Task: estimate the PET-OMAD-S (machine-learned potential) result for InN (space group F-43m).
Answer: Voigt–Reuss–Hill shear modulus 51.63 GPa, polycrystalline Young's modulus (Hill) 136.8 GPa, elastic constant C$_{11}$ 169.7 GPa, elastic constant C$_{12}$ 110.9 GPa, elastic constant C$_{44}$ 75.22 GPa and frequency of the highest optical mode at Γ in the computed cell 556.7 cm^-1

Q: What does PET-OMat-S (machine-learned potential) give for ZrScN$_{2}$ (space group Pmmn) ((2,2) superlattice)?
A: The Voigt–Reuss–Hill shear modulus is 151.6 GPa, the polycrystalline Young's modulus (Hill) is 368.1 GPa, the Poisson's ratio (Hill) is 0.214, the longitudinal wave velocity of the polycrystalline aggregate is 8.500 km s⁻¹, the transverse elastic wave velocity in the polycrystal is 5.125 km s⁻¹ and the θ$_{D}$ from elastic constants is 740.8 K.

Measurements on InSb (F-43m) find a shear modulus of 22.1 GPa (isotropic average of measured elastic constants), a Young's modulus of 61.9 GPa (zincblende, isotropic polycrystal average), a C11 of 67.2 GPa (ZnS type, single crystal, adiabatic), a C12 of 36.45 GPa (single crystal, 300 K) and a C44 of 31 GPa.
Q: What does GGA-PBEsol give for zinc-blende indium(III) antimonide (space group F$\bar{4}$3m)?
A: The Voigt–Reuss–Hill shear modulus is 19.81 GPa, the polycrystalline Young's modulus (Hill) is 51.44 GPa, the elastic constant C$_{11}$ is 60.28 GPa, the elastic constant C$_{12}$ is 33.75 GPa, the elastic constant C$_{44}$ is 25.91 GPa and the frequency of the highest optical mode at Γ in the computed cell is 171.2 cm^-1.

Q: What does GGA-PBEsol give for GaBAsSb (space group R3m) ((0001) biaxial strain, ε = +1.6%)?
A: The Voigt–Reuss–Hill shear modulus is 56.08 GPa, the polycrystalline Young's modulus (Hill) is 134.2 GPa, the elastic constant C$_{11}$ is 151.9 GPa, the elastic constant C$_{12}$ is 32.55 GPa and the elastic constant C$_{13}$ is 29.00 GPa.

When AlN (P63mc) is measured, the shear modulus is 131 GPa (ceramic, average over several tests, plate impact tests) and the Young's modulus is 300 GPa (technical ceramic, density 3.0 g/cm3).
Task: estimate the GGA-PBEsol result for cubic aluminum nitride (space group F$\bar{4}$3m).
Answer: Voigt–Reuss–Hill shear modulus 119.5 GPa, polycrystalline Young's modulus (Hill) 299.5 GPa, elastic constant C$_{11}$ 287.9 GPa, elastic constant C$_{12}$ 158.9 GPa and elastic constant C$_{44}$ 180.5 GPa

Task: estimate the GFN1-xTB (tight binding) result for In2AlP2As (space group P3m1).
Answer: Voigt–Reuss–Hill shear modulus 21.53 GPa, polycrystalline Young's modulus (Hill) 58.12 GPa, elastic constant C$_{11}$ 100.7 GPa, elastic constant C$_{12}$ 54.22 GPa, elastic constant C$_{13}$ 43.54 GPa and elastic constant C$_{33}$ 97.16 GPa

Q: What does LDA give for TiSiC$_{2}$ (space group P$\bar{4}$m2)?
A: The Voigt–Reuss–Hill shear modulus is 74.02 GPa, the polycrystalline Young's modulus (Hill) is 197.6 GPa, the elastic constant C$_{11}$ is 378.4 GPa, the elastic constant C$_{12}$ is 62.68 GPa and the elastic constant C$_{13}$ is 149.9 GPa.

Q: What does PET-OMAD-S (machine-learned potential) give for NbTaMo$_{2}$ (space group Fm$\bar{3}$m)?
A: The Voigt–Reuss–Hill shear modulus is 53.96 GPa, the polycrystalline Young's modulus (Hill) is 149.0 GPa, the elastic constant C$_{11}$ is 317.7 GPa, the elastic constant C$_{12}$ is 152.8 GPa, the elastic constant C$_{44}$ is 40.36 GPa and the Poisson's ratio (Hill) is 0.381.

When PbSe (Fm-3m) is measured, the shear modulus is 26.2 GPa (isotropic average of measured elastic constants), the Young's modulus is 65.2 GPa (300 K, ultrasonic pulse-echo), the C11 is 117.8 GPa (cubic, single crystal, 298 K), the C12 is 19 GPa (300 K), the C44 is 15.53 GPa (cubic, single crystal, 298 K) and the Poisson's ratio is 0.27 (polycrystal).
Q: What does GGA-PBEsol give for rock-salt lead(II) selenide?
A: The Voigt–Reuss–Hill shear modulus is 29.43 GPa, the polycrystalline Young's modulus (Hill) is 74.66 GPa, the elastic constant C$_{11}$ is 135.3 GPa, the elastic constant C$_{12}$ is 12.95 GPa, the elastic constant C$_{44}$ is 17.16 GPa and the Poisson's ratio (Hill) is 0.268.

Q: What does GGA-PBEsol give for SrAgP (space group P6$_{3}$/mmc)?
A: The Voigt–Reuss–Hill shear modulus is 39.85 GPa, the polycrystalline Young's modulus (Hill) is 98.87 GPa, the elastic constant C$_{11}$ is 146.0 GPa, the elastic constant C$_{12}$ is 49.64 GPa and the elastic constant C$_{13}$ is 33.00 GPa.

Q: What does r²SCAN give for rock-salt CaS (space group Fm-3m)?
A: The Voigt–Reuss–Hill shear modulus is 42.91 GPa, the polycrystalline Young's modulus (Hill) is 104.4 GPa, the elastic constant C$_{11}$ is 136.8 GPa, the elastic constant C$_{12}$ is 23.55 GPa and the elastic constant C$_{44}$ is 35.60 GPa.

Q: What does PET-OMAD-S (machine-learned potential) give for WRu2Al (space group Fm-3m)?
A: The Voigt–Reuss–Hill shear modulus is 59.03 GPa, the polycrystalline Young's modulus (Hill) is 164.6 GPa, the elastic constant C$_{11}$ is 281.2 GPa, the elastic constant C$_{12}$ is 248.5 GPa, the elastic constant C$_{44}$ is 128.6 GPa and the Poisson's ratio (Hill) is 0.394.